{"formula": "Cs2CaI4", "sg": "I4/mmm", "case": "+1.6% biaxial strain in the (001) plane, other dimensions held", "xc": "DFT (PBEsol)", "strain energy Es [meV per atom]": 2.362, "mean in-plane stress (negative in compression) [GPa]": 0.458}
{"formula": "BeCdHgS3", "sg": "P3m1, #156", "xc": "PET-OMat-S (machine-learned potential)", "elastic stiffness constant C44 [GPa]": 20.89, "polycrystalline Poisson's ratio ν (Hill average)": 0.360, "longitudinal sound velocity vl (polycrystalline) [km/s]": 3.970, "vt (polycrystal) [km/s]": 1.859, "Debye temperature from elastic constants [K]": 221.5}
{"formula": "cobalt distannide", "sg": "I4/mcm, #140", "case": "uniaxial strain ∥ [100]: +2.4%", "xc": "DFT-LDA", "cell volume per atom [Å^3/atom]": 17.6, "experimental value": "unstrained CoSn2 (I4/mcm): volume 18.42 Å³/atom (diffraction)"}
{"formula": "Mg2HgO3", "sg": "C2/m, #12", "xc": "CAM-B3LYP+SOC", "calculated energy gap [eV]": 5.65}
{"formula": "CdZn4Se2Te3", "sg": "R3m, #160", "case": "uniaxial strain ∥ [1-100]: +2%", "xc": "r²SCAN-L", "calculated direct gap Eg,dir [eV]": 0.493}
{"formula": "Sn7Ge4Si", "sg": "P3m1", "xc": "OFR2", "remark": "doubtful: it includes the strain energy of another functional's geometry", "heat of formation [eV atom⁻¹]": 0.09}
{"formula": "rhenium trioxide", "sg": "P4/mmm, #123", "xc": "MS1", "cell volume per atom [Å^3/atom]": 13.4, "experimental value": "ReO3 (Pm-3m): volume 13.02 Å³/atom (diffraction)"}
{"formula": "Hf3TaRh2", "sg": "P4/mmm, #123", "xc": "DFT (PBEsol)", "lowest zone-center optical phonon frequency (negative if imaginary) [cm^-1]": 66.08, "phonon resistivity ρph perpendicular to c at T = 300 K [μΩ cm]": 19.75, "ρph(300 K) along c [μΩ cm]": 68.50, "electron-phonon coupling constant λ": 0.513, "conduction-electron mean free path at 300 K [nm]": 5.588}
{"formula": "barium hexafluorostannate", "sg": "R-3m, #166", "case": "uniaxial strain ∥ [11-20]: -1%", "xc": "DFT (PBEsol)", "static k value": 10.2}
{"formula": "RbKNaP", "sg": "P63mc, #186", "xc": "PET-OMat-S (machine-learned potential)", "lowest zone-center optical phonon frequency (negative if imaginary) [cm^-1]": 51.69}
{"formula": "MgPt2Al", "sg": "I4/mmm", "xc": "DFT (PBEsol)", "heat of formation [eV atom⁻¹]": -0.92}
{"formula": "Ga2Al2Te3S3", "sg": "Cm, #8", "xc": "r²SCAN+rVV10", "heat of formation [eV atom⁻¹]": -0.71}
{"formula": "LiCu3", "sg": "Pm-3m", "xc": "DFT (PBEsol)", "remark": "without LO-TO splitting", "highest phonon wavenumber at q = 0 (without LO–TO splitting) [cm^-1]": 436}
{"formula": "HfTa3Cr8", "sg": "P-4m2", "xc": "DFT (PBEsol)", "lowest zone-center optical phonon frequency (negative if imaginary) [cm^-1]": 111.0}
{"formula": "MgZnS2", "sg": "I-42d, #122", "xc": "r2SCAN meta-GGA", "cell volume per atom [Å^3/atom]": 21.0}
{"formula": "AuInPd2", "sg": "Pmm2, #25", "xc": "DFT (PBEsol)", "polycrystalline Poisson's ratio ν (Hill average)": 0.391, "longitudinal sound velocity vl (polycrystalline) [km/s]": 3.926, "vt (polycrystal) [km/s]": 1.664, "Debye temperature from elastic constants [K]": 220.2}
{"formula": "Cd5Se3Te2", "sg": "Imm2, #44", "xc": "r2SCAN meta-GGA", "lowest zone-center optical phonon frequency (negative if imaginary) [cm^-1]": 30.28}
{"formula": "silica", "sg": "I-42d, #122", "case": "uniaxial strain ∥ [110]: +1%", "xc": "DFT-LDA", "average electronic part of the relative permittivity": 2.225, "isotropically averaged refractive index n(λ → ∞)": 1.492, "experimental value": "unstrained SiO2 (amorphous): electronic permittivity 2.15 (high-frequency dielectric constant); unstrained SiO2 (quartz, P3121): refractive index 1.553 (at 589.3 nm, 293 K)"}
{"formula": "Ca3La3Rh3PdPt2", "sg": "C2, #5", "xc": "PET-OMat-S (machine-learned potential)", "cell volume per atom [Å^3/atom]": 23.8}
{"formula": "Ti6Ru2Zn3Cd", "sg": "I4mm, #107", "xc": "AM05", "remark": "doubtful: it includes the strain energy of another functional's geometry", "heat of formation [eV atom⁻¹]": -0.32}
{"formula": "Hg2Cd2S3Se", "sg": "P3m1, #156", "xc": "GW (G0W0 from r²SCAN)", "calculated energy gap [eV]": 0.70}
{"formula": "SnPt3S8", "sg": "C2/m, #12", "xc": "r²SCAN+D3(BJ)", "lowest zone-center optical phonon frequency (negative if imaginary) [cm^-1]": 29.78}
{"formula": "TaNbMo", "sg": "Imma", "case": "on the lattice of ZrNbMo", "xc": "DFT (PBEsol)", "room-temperature resistivity [μΩ cm]": 20.5}
{"formula": "Cs2RbBr3F6", "sg": "C2/m, #12", "xc": "PET-MAD-S 1.6 (machine-learned potential)", "frequency of the highest optical mode at Γ in the computed cell [cm^-1]": 476.9, "formation energy referenced to the R-3m phases of RbBrF2 and CsBrF2 [meV per atom]": 0.618}
{"formula": "ReFe2Ni", "sg": "P4/mmm, #123", "case": "at a pressure of 2.5 GPa", "xc": "PBEsol+SOC", "magnetization M [Bohr magnetons per atom]": 0.49}
{"formula": "NbCr2", "sg": "I41/amd, #141", "xc": "HSE06 hybrid DFT", "calculated energy gap [eV]": 0.00}
{"formula": "CaAuPdGe2", "sg": "I-4m2", "xc": "PET-OMat-S (machine-learned potential)", "G_VRH [GPa]": 22.36, "VRH-averaged elastic modulus E [GPa]": 61.17, "elastic stiffness constant C11 [GPa]": 122.1, "elastic stiffness constant C12 [GPa]": 34.23, "elastic stiffness constant C13 [GPa]": 65.82, "elastic stiffness constant C33 [GPa]": 129.7}
{"formula": "Rb2MnGeS4", "sg": "I-42m, #121", "xc": "r²SCAN+rVV10", "remark": "doubtful: it includes the strain energy of another functional's geometry", "heat of formation [eV atom⁻¹]": -1.15}
{"formula": "Fe4Al3Si", "sg": "P4/mmm", "xc": "DFT (PBEsol)", "N(E) within ~0.2 eV of EF [states/eV per atom]": 0.992, "near-EF spin polarization [%]": -47.90, "G_VRH [GPa]": 123.7, "VRH-averaged elastic modulus E [GPa]": 309.2, "elastic stiffness constant C11 [GPa]": 329.9, "elastic stiffness constant C12 [GPa]": 151.6}
{"formula": "rubidium hexachloroplumbate", "sg": "Fm-3m, #225", "xc": "r2SCAN meta-GGA", "cell volume per atom [Å^3/atom]": 30.3, "experimental value": "volume 29.63 Å³/atom (diffraction)"}
{"formula": "SnGeO4", "sg": "Cmmm, #65", "xc": "HSE06 hybrid DFT", "lowest zone-center optical phonon frequency (negative if imaginary) [cm^-1]": 142.0}
{"formula": "Mg2GeSiAs4", "sg": "I-4, #82", "xc": "DD-r²SCANH", "calculated direct gap Eg,dir [eV]": 2.089}